Simulation summary

orthorhombic AsPd9Tc in No. 47; r²SCAN; mean atomic volume: 15.4 Å3/atom
monoclinic AlLiO8W2 in No. 15; r²SCAN; mean atomic volume: 10.3 Å3/atom
Cs7Li2(PO4)2 in P-1; GGA-PBE; mean atomic volume: 36.5 Å3/atom
CoRhGe in Pnma; r²SCAN; mean atomic volume: 13.0 Å3/atom
orthorhombic K3O4V in No. 62; r²SCAN; mean atomic volume: 16.8 Å3/atom [experimental value: K3O4V (I-42m): volume = 17.82 Å³/atom (diffraction)]
trigonal BPt in No. 164; GGA-PBE; mean atomic volume: 12.8 Å3/atom [experimental value: BPt (P63/mmc): volume = 9.91 Å³/atom (diffraction)]
La2YNi2 in R-3, no spin; r²SCAN; mean atomic volume: 24.7 Å3/atom
cubic AuBiLa in No. 216; r²SCAN; mean atomic volume: 30.1 Å3/atom